## cesium beryllium chloride (CsBeCl3) [C2/m, no. 12], (110) surface plane, slab thickness = 20.9 Å
r2SCAN+D3(BJ) results
electron affinity (EA): 0.62 eV

## Rb2CaZn2S4 [C2/m], (010) surface, 5.9 Å film
DFT-HSE06 results
electron affinity (EA): 2.48 eV

## HgGa4As4S(11-20) surface [R3m, no. 160], slab thickness = 4.0 Å
HLE17 results
remark: doubtful: the cells may differ in a second way, such as a distortion that only some of them made, so their differences needn't come from the stated change
electron affinity (EA): 4.50 eV

## ordered Ge0.25Si0.75(001) surface [Pmmn, no. 59], film thickness: 10.9 Å, termination: H
EV93 results
electron affinity (EA): 3.26 eV

## BaHOBr(010) surface [Pnma, no. 62], slab thickness = 8.6 Å
DFT-r2SCAN results
electron affinity (EA): 1.59 eV

## orange HgI2 [I41/amd, no. 141], 2D form, thickness of 2 layers
r2SCAN+D3(BJ) results
electron affinity (EA): 4.56 eV

## ordered In0.25Al0.75P0.75Sb0.25(11-20) surface [R3m, no. 160], slab thickness = 6.1 Å
DFT-PBEsol results
electron affinity (EA): 5.04 eV

## PtSSe, sheet
BLYP results
electron affinity (EA): 4.22 eV

## Mg2Cd3S3Te2 [R3m], (11-20) surface, 8.5 Å film
SCAN+rVV10 results
electron affinity (EA): 3.82 eV

## silver indium selenide (AgInSe2) [P3m1, no. 156], (11-20) surface plane, slab thickness = 4.3 Å
DFT-PBEsol results
electron affinity (EA): 3.92 eV

## ordered Ga0.2Al0.8P0.2Sb0.8(100) surface [Imm2, no. 44], slab thickness = 4.3 Å
WC results
electron affinity (EA): 3.57 eV

## sodium lithium silver iodide (NaLi2AgI4) [I-42m, no. 121], (100) surface plane, slab thickness = 13.2 Å
DFT-PBEsol results
electron affinity (EA): 3.42 eV

## ordered Sn0.75Ge0.25SSe, 2D form
DFT-r2SCAN results
electron affinity (EA): 5.45 eV

## Cd5S2Se3 [C2], (100) surface, 4.7 Å film
DFT (LDA) results
electron affinity (EA): 4.55 eV

## ordered HfS0.25Se1.5Te0.25 [Cm, no. 8], 2D form, number of layers: 1
r2SCAN+D3(BJ) results
electron affinity (EA): 4.87 eV

## Sc2S3 [R-3c], (10-10) surface, 3.7 Å film
DFT-r2SCAN results
electron affinity (EA): 3.93 eV

## TaTe4I [P-1, no. 2], 2D form, number of layers: 1
r2SCAN+D3(BJ) results
electron affinity (EA): 4.59 eV

## strontium titanium oxide (SrTiO3) [R-3, no. 148], (10-11) surface plane, slab thickness = 17.8 Å
DFT-HSE06 results
electron affinity (EA): 0.83 eV
measured: SrTiO3 (perovskite, Pm-3m): electron affinity = 4.1 eV (single crystal)

## Ga3Al3Sb2PAs3(010) surface [Cm, no. 8], slab thickness = 6.1 Å
PBEsol+D3 results
electron affinity (EA): 4.77 eV

## Mg2Al2S3Te2 [P-3m1, no. 164], 2D form, thickness of 2 layers
r2SCAN+rVV10 results
electron affinity (EA): 2.87 eV

## cesium tin mercury telluride (Cs2SnHg2Te4) [C2/m, no. 12], (100) surface plane, slab thickness = 8.1 Å
vdW-DF3-opt2 results
electron affinity (EA): 3.65 eV

## ordered Sr0.5Ca0.5ZnSi(11-20) surface [P-3m1, no. 164], slab thickness = 10.5 Å
DFT-PBEsol results
electron affinity (EA): 3.13 eV

## AlIn2Se3 [P1], sheet, 2 layers
r2SCAN+rVV10 results
electron affinity (EA): 3.98 eV

## ordered In0.25Al0.75As(11-20) surface [P3m1, no. 156], slab thickness = 4.1 Å
HLE16 results
electron affinity (EA): 4.10 eV

## manganese tantalum fluoride (MnTa2F12) [P-1, no. 2], 2D form, thickness of 2 layers
HSEsol results
electron affinity (EA): 3.69 eV

## Bi2SbGaTe6, 2D form
DFT-HSE06 results
electron affinity (EA): 4.77 eV

## ordered Sb2S0.5Te2.5 [C2/m, no. 12], 2D form, number of layers: 1
rSCAN results
electron affinity (EA): 4.27 eV

## hafnium telluride (HfTe4) [P4/mcc, no. 124], (110) surface plane, slab thickness = 9.2 Å
r2SCAN+rVV10 results
electron affinity (EA): 4.68 eV

## CdO [P63/mmc], (0001) surface, 9.5 Å film
DFT-PBEsol results
electron affinity (EA): 5.03 eV

## Zr2Sn3S3Se7 [Cm, no. 8], 2D form, number of layers: 1
DFT-r2SCAN results
remark: doubtful
electron affinity (EA): 5.88 eV

## ordered MoTeSe0.5S0.5, 2D form
DFT-r2SCAN results
remark: doubtful
electron affinity (EA): 4.01 eV

## SrAg2GeS4 [I222], (001) surface, 11.4 Å film
DFT (LDA) results
electron affinity (EA): 4.37 eV